K3Na6As2P (Immm), (010) plane strained biaxially by -3% / PET-OMat-S (machine-learned potential) / V/N: 24.4 Å^3/atom
Ca4Ir2Pt2C3N (Fmmm), in the Sr4Ir2Pt2C3N lattice / PBEsol / DOS near EF (about ±0.4 eV): 0.372 states/eV per atom
Na2InSbBr6 (R3) / r²SCAN / mean high-frequency relative permittivity: 4.279 / long-wavelength refractive index n∞ averaged over polarisation directions: 2.069
WPt3S8 (P-3m1) / HSE06 / DOS near EF (about ±0.4 eV): 0.094 states/eV per atom
LiIBr2 (P63/mmc), uniaxial [1-100] strain of +2% / revPBE0 / theoretical lowest direct band-gap energy E_dir: 2.567 eV
Mg3Hg3S4Te2 (P3m1) / r²SCAN (remark: without LO-TO splitting) / highest-frequency Γ mode without LO–TO splitting: 378 1/cm
Fe2CoPd3 (P2/m) / PBEsol+SOC / net spin moment: 1.49 μ_B/atom
LaTaGe (P4/nmm) / r²SCAN / heat of formation: -0.58 eV atom⁻¹
RbKAlF5 (Pmmm) / PBEsol / lowest zone-center optical phonon frequency (negative if imaginary): 70.75 1/cm / mean high-frequency relative permittivity: 1.911 / long-wavelength refractive index n∞ averaged over polarisation directions: 1.383
YSc2InN4 (I-4m2), (001) plane strained biaxially by -2.4% / HSE06 / theoretical lowest direct band-gap energy E_dir: 1.814 eV
3R-YCuO2, (11-20) plane strained biaxially by -1% / WC / strain energy per atom: 2.566 meV atom⁻¹ / mean in-plane stress σ∥ (positive = tensile): -2.722 GPa
CdZn3O4 (Amm2) / evGW@r²SCAN / theoretical electronic band gap: 2.13 eV [measured: CdZn3O4 (alloy, P63mc): band gap = 2.46 eV (film, near-band-edge luminescence)]
ordered SrS0.25Se0.75 (Cmmm) / SCAN / theoretical lowest direct band-gap energy E_dir: 2.670 eV
PdAuAgIn (I-4m2) / optPBE-vdW / heat of formation: -0.23 eV atom⁻¹
fluorite-type SrF2, applied [001]–[110] shear of +1.5% / PBEsol / strain energy per atom: 0.227 meV atom⁻¹ / shearing stress: 0.467 GPa
chalcopyrite MgSiAs2, under biaxial strain of +3% in the (001) plane, other dimensions fixed / HSE06 / theoretical lowest direct band-gap energy E_dir: 1.800 eV / strain energy per atom: 18.77 meV atom⁻¹ / mean in-plane stress σ∥ (positive = tensile): 4.019 GPa [measured: unstrained MgSiAs2 (I-42d): optical gap = 1.83 eV (at an unstated temperature)]
Ti2ZnN MAX phase, uniaxial [1-100] strain of -1.2% / PBEsol / lowest zone-center optical phonon frequency (negative if imaginary): 83.41 1/cm
FeNi2Te4 (C2/m) / PBEsol / lowest zone-center optical phonon frequency (negative if imaginary): 57.64 1/cm
ScLiS2 (R3m) / PBEsol / lowest zone-center optical phonon frequency (negative if imaginary): 134.6 1/cm / mean high-frequency relative permittivity: 6.199 / long-wavelength refractive index n∞ averaged over polarisation directions: 2.490 / birefringence (ne − no): -0.513
BaSe2O6 (R3) / SevenNet-0+D3(BJ) (machine-learned potential) / V/N: 23.4 Å^3/atom
Mg4CuZn (I422) / HISS / V/N: 19.1 Å^3/atom
Ta2Co (I4/mcm), (001) plane strained biaxially by -3% / LDA / DOS near EF (about ±0.2 eV): 0.760 states/eV per atom / strain energy per atom: 40.17 meV atom⁻¹ / mean in-plane stress σ∥ (positive = tensile): -15.10 GPa
MgSn5 (P-62m), uniaxial [0001] strain of +1.5% / r²SCAN (remark: doubtful) / strain energy per atom: 1.268 meV atom⁻¹
SrCuPtSn2 (I-4m2), in the SrCuPtGe2 lattice / r²SCAN / mean NN distance: 2.669 Å / mean distance between the tin site and the 5 closest atoms: 2.530 Å
MgNi2Al (P4/mmm) / r²SCAN / cell parameter a: 2.873 Å / ρ: 5.499 g/cc / mean NN distance: 2.504 Å / mean Ni–neighbor distance (13 nearest neighbors): 2.668 Å
Mg2ZnPb3Se3Te3 (P31m) / r²SCAN / hole effective mass (harmonic mean over directions): 0.512 m0
BF2 (P21/c), at 4 GPa / r²SCAN+D3(BJ) / theoretical electronic band gap: 5.48 eV
AgCu2PS4 (Pmn21), +1.6% uniaxial strain along [010] / r²SCANh / theoretical lowest direct band-gap energy E_dir: 2.369 eV
ZrTiPd2Cu2Al2 (P-4m2) / WC (remark: doubtful: it includes the strain energy of another functional's geometry) / heat of formation: -0.59 eV atom⁻¹
SrGeF6 (Fm-3m) / PET-MAD-S 1.6 (machine-learned potential) / K0: 55 GPa
Ag4Zn2Si2Se3S5 (P1) / r²SCAN / K0: 62 GPa
HfNbN (Cmmm) / HSE06 / DOS near EF (about ±0.2 eV): 0.416 states/eV per atom